Computed values

crystal	symmetry	method	orientation-averaged shear modulus G [GPa]	Young's modulus (isotropic average) [GPa]	isotropic Poisson ratio ν	elastic modulus C11 [GPa]	elastic modulus C12 [GPa]	elastic modulus C13 [GPa]	expt.
Co3Al2Si3O12	Ia-3d	B3LYP	80.8	208	0.286	275	105	105	-
half-Heusler LaPdBi	-	BEEF-vdW	29.1	75.9	0.303	110	41.2	41.2	Young's modulus 83 GPa (half-Heusler, polycrystal, spark plasma sintered, PEM)
α-Sn	Fd-3m	AM05	23.0	57.8	0.257	61.3	29.0	29.0	C11 69 GPa (inelastic neutron scattering), C12 29.3 GPa (semiconducting form); Sn (I41/amd): Young's modulus 55 GPa (298 K), Poisson's ratio 0.36; Sn (β, I41/amd): shear modulus 18.4 GPa (293 K)
C15 TaV2	Fd-3m	MS2	35.1	99.9	0.422	267	187	187	shear modulus 47.8 GPa (10 K, resonant ultrasound spectroscopy), Poisson's ratio 0.375 (300 K, resonant ultrasound spectroscopy); TaV2 (alloy, Im-3m): Young's modulus 143.8 GPa (295 K, resonant ultrasound spectroscopy)
zirconium nickel stannide half-Heusler	-	BLYP	63.5	159	0.254	201	61.2	61.2	shear modulus 75.1 GPa (half-Heusler, isotropic polycrystal, printed as c44, RUS), Young's modulus 214 GPa (half-Heusler, polycrystal, PECS sintered, RUS), Poisson's ratio 0.249 (half-Heusler, polycrystal, RUS)
delta-molybdenum mononitride	P6_3mc	DFT (PBEsol)	232	575	0.239	582	207	242	shear modulus 190 GPa (ultrasonic sound velocities)
holmium manganite	P6_3cm	DFT (PBEsol)	75.4	197	0.308	230	114	135	-
rock-salt hafnium(III) nitride	-	r2SCAN+D3	169	424	0.256	631	119	119	shear modulus 141 GPa (isotropic average), Young's modulus 464 GPa (NaCl type), Poisson's ratio 0.25 (cubic), C11 679 GPa (295 K, neutron scattering), C12 119 GPa (rock salt)